First-principles data

compound	symmetry	system	method	calculated E_g^dir [eV]	expt.
MgZnSeTe	R3m	biaxially strained by -0.8% in the (0001) plane	DSH	2.863	-
AcBr2I	Cmcm	+3% [010] uniaxial strain, lateral dimensions fixed	PBE0	4.660	-
In5Ga2P5As2	R3m	under 2 GPa pressure	WC	0.224	-
delafossite CuGaO2	R-3m	under 2.5 GPa pressure	MVS	2.294	CuGaO2 (Pna21) at ambient pressure: band gap 1.47 eV (powder, diffuse reflectance absorption edge)